With WC, we obtain for CoPt2NiGe4 [Pm, #6] ([100] axis strained uniaxially by +1.6%) a DOS near E_F (about ±0.2 eV) of 0.365 states/eV per atom.

Calculations on MgCo3O4 [P3m1] with DFT (PBEsol) yield a DOS near E_F (about ±0.2 eV) of 0.897 states/eV per atom, a spin polarisation of the electronic states near the Fermi level of -72.15 % and a largest single-site spin moment (m_max) of 2.483 Bohr magnetons.

With DFT (PBEsol), we obtain for Pb6SeTe5 [P2/m, #10] (+3% shear deformation between [100] and [001]) an electron band mass of 0.12 m₀.

With DFT (PBE), we obtain for Pd [Fm-3m] (-1% biaxial strain in the (001) plane) a mean atomic volume of 15.4 Å3/atom. Measurements on unstrained Pd (Fm-3m) find a volume of 14.71 Å³/atom (diffraction).

With PET-OMAD-S (machine-learned potential), we obtain for GaP [R-3m, #166] (biaxial ε_∥ = +2%, (11-20) plane) an E(ε) − E(0) of 7.979 meV atom⁻¹ and a half-trace of the in-plane stress tensor (compression negative) of 3.083 GPa.

With MACE-MPA-0+D3(BJ) (machine-learned potential), we obtain for YSc4N5 [R-3m, #166] a Voigt–Reuss–Hill shear modulus of 159.9 GPa, a modulus of elasticity (Hill average) of 374.8 GPa, a C11 of 395.8 GPa, a C12 of 83.40 GPa, a C13 of 82.96 GPa and a C33 of 424.9 GPa.

With r2SCAN+D3(BJ), we obtain for Hg [P6/mmm] (+1.6% uniaxial strain along [0001]) a mean magnitude of the group velocity on the Fermi surface of 9.819 10⁵ m/s.

Calculations on Ti2MoN3 [I4/mmm, #139] with PET-MAD-S 1.6 (machine-learned potential) yield a formation energy from the elements of -1.39 eV atom⁻¹.